First-principles data

We ran HSE06 hybrid DFT on HfTiN2S (I4mm) and found that its average volume per atom is 18.2 A^3/atom.
When BaAgP (P63/mmc) is measured, the volume is 25.76 Å³/atom (diffraction). We ran MS-PBEl on BaAgP (P$\bar{6}$m2, no. 187) and found that its average volume per atom is 26.5 A^3/atom.
When Fe$_{2}$Ga$_{3}$ (P$\bar{3}$m1, no. 164) is calculated with HSE06 hybrid DFT, the average volume per atom is 15.4 A^3/atom.
We ran DFT-LDA on Sr$_{2}$HgI$_{4}$ (R$\bar{3}$m, no. 166) and found that its average volume per atom is 39.9 A^3/atom.
When CuAl2-type iron digermanide (biaxial ε$_{∥}$ = +0.8%, (110) plane) is calculated with HSEsol, the average volume per atom is 14.6 A^3/atom.
When MgZnSSe (R3m, no. 160) is calculated with DFT-LDA, the average volume per atom is 22.3 A^3/atom.
We ran MS-PBEl on KTlSeS (Ima2) (+1.5% uniaxial strain along [010]) and found that its average volume per atom is 30.4 A^3/atom.
As measured, KN3 (I4/mcm) has a volume of 16.62 Å³/atom (diffraction). We ran r2SCAN meta-GGA on potassium azide (R$\bar{3}$m, no. 166) and found that its average volume per atom is 20.3 A^3/atom.
When Ga8TeSe7 (P3m1) (+1.5% uniaxial strain along [11-20]) is calculated with rVV10, the average volume per atom is 26.6 A^3/atom.
We ran DFT (PBEsol) on SnGe$_{2}$SiS$_{8}$ (P$\bar{4}$, no. 81) and found that its average volume per atom is 24.1 A^3/atom.
We ran WC on AuGaSe$_{2}$ (I$\bar{4}$2d, no. 122) and found that its average volume per atom is 24.5 A^3/atom.
When Zn$_{5}$Cu$_{4}$ (I4/mmm, no. 139) (external pressure of 12 GPa) is calculated with HSEsol, the average volume per atom is 11.7 A^3/atom.